DFT results

| crystal | symmetry | system | theory | remark | result | expt. |
|---|---|---|---|---|---|---|
| WTiO₄(110) | #109 | thickness t = 7.1 Å | GGA-PBEsol | - | work function Φ 4.78 eV | - |
| Ba₃GeO | #140 | - | HSE | - | theoretical energy band gap 0.31 eV | Ba3GeO (orthorhombic inverse perovskite, Pnma): band gap 0.58 eV (ceramic, 300 K, diffuse reflectance) |
| HfSHBr | #160 | - | rev-vdW-DF2 | without LO-TO splitting | highest phonon wavenumber at q = 0 (without LO–TO splitting) 1308 cm^-1 | - |
| Ag₃Cu₇ | #123 | - | GGA-PBEsol | - | D(E) averaged from about 0.2 eV below to about 0.2 eV above EF 0.315 states/eV per atom | - |
| Ti₃RuZn₂ | - | film, in (101) orientation,, thickness ≈ 9 Å, indexed as {310} in the underlying cubic cell, Zr substituted for the outermost Ti | GGA-PBEsol | - | avg. NN distance rNN 2.625 Å; vertical distance between the top and bottom atoms 8.055 Å; distance from a substituent to the closest unsubstituted atom of the slab 2.588 Å | - |
| CaNi₃Sb₂ | #12 | - | DFT-LDA | - | D(E) averaged from about 0.4 eV below to about 0.4 eV above EF 0.774 states/eV per atom | - |
| RbTl₂F₇(100) | #65 | thickness t = 13.8 Å | HSE | - | theoretical energy band gap 3.82 eV | - |
| Zr₄CN₃(110) | #123 | thickness t = 4.6 Å | rVV10 | doubtful: it includes the strain energy of another functional's geometry | surface energy 1.73 J m-2 | - |
| Sn₃Si₁₃ | #8 | neutral vacancy on the Si sublattice (site 6 of 13), 48-atom cell, Si-rich growth conditions | r²SCAN | - | defect formation enthalpy ΔHf 1.48 eV | - |
| Mg₂Zn₃Se₄Te(112̄0) | #160 | thickness t = 6.2 Å | HSE | - | theoretical minimum direct band gap 3.049 eV | - |
| LaOs₂GaCuC | #99 | - | HSE | - | cell volume per atom 15.6 Å3/atom | - |
| NiAgAl₃(112̄0) | #160 | thickness t = 8.5 Å | rev-vdW-DF2 | - | D(E) averaged from about 0.2 eV below to about 0.2 eV above EF 0.501 states/eV per atom | - |